Calculations on the Co-Ag-Al compound CoAgAl2 (P4/mmm, tetragonal) with GGA-PBEsol yield an electronic DOS in a window of about ±0.2 eV centered on the Fermi energy of 0.338 states/eV per atom, a ⟨vF⟩ of 6.258 10⁵ m/s, a DOS spin polarization near EF of 7.54 %, a modulus of rigidity (Hill average) of 60.91 GPa, a polycrystalline Young's modulus (Hill) of 159.1 GPa and a C11 of 238.6 GPa.

With GGA-PBE, we obtain for anatase TiO2 (I41/amd) (-2.25% uniaxial strain along [001]) (remark: without LO-TO splitting) a highest optical phonon frequency at Γ of 592 cm⁻¹. In experiments on unstrained TiO2 (anatase, I41/amd), the highest zone-centre phonon is 639 cm⁻¹ (powder, Raman).

With GGA-PBEsol, we obtain for ordered Zr0.25Ti0.75Se2 (P-4m2, tetragonal) an a of 5.110 angstrom, a c-axis lattice parameter of 10.30 angstrom, a mass density of 5.348 g/cm3, a nearest-neighbor distance averaged over all atoms of 2.522 angstrom, a shortest Ti nearest-neighbour distance of 2.500 angstrom and a longest Ti bond length in the first coordination shell of 2.555 angstrom.

With r²SCAN, we obtain for ordered W0.5Mo0.5N (Pmm2, orthorhombic) an a of 2.859 angstrom, a lattice parameter b of 2.874 angstrom, a c-axis lattice parameter of 4.964 angstrom, a mass density of 12.53 g/cm3, a nearest-neighbor distance averaged over all atoms of 2.170 angstrom and a shortest W nearest-neighbour distance of 2.152 angstrom.

With rev-vdW-DF2, we obtain for cadmium lead oxide (CdPbO2) (P4mm, tetragonal) a mass density of 8.301 g/cm3, a nearest-neighbor distance averaged over all atoms of 2.293 angstrom, an a of 4.194 angstrom, a c-axis lattice parameter of 11.99 angstrom and an average distance from the Cd site to its 4 nearest neighbors of 2.233 angstrom.

With GGA-PBE, we obtain for Cr2PI (Pmn21, orthorhombic) a V/N of 19.9 Å^3/atom.

With PBE+D3(BJ), we obtain for SbSeI (Pnma) (remark: doubtful) a hole effective mass (harmonic mean over directions) of 0.658 mₑ.

With PBE+D3(BJ), we obtain for V2O5 (vanadium pentoxide) (C2/m, monoclinic) a V/N of 11.8 Å^3/atom. In experiments on V2O5 (C2/m), the volume is 12.42 Å³/atom (diffraction).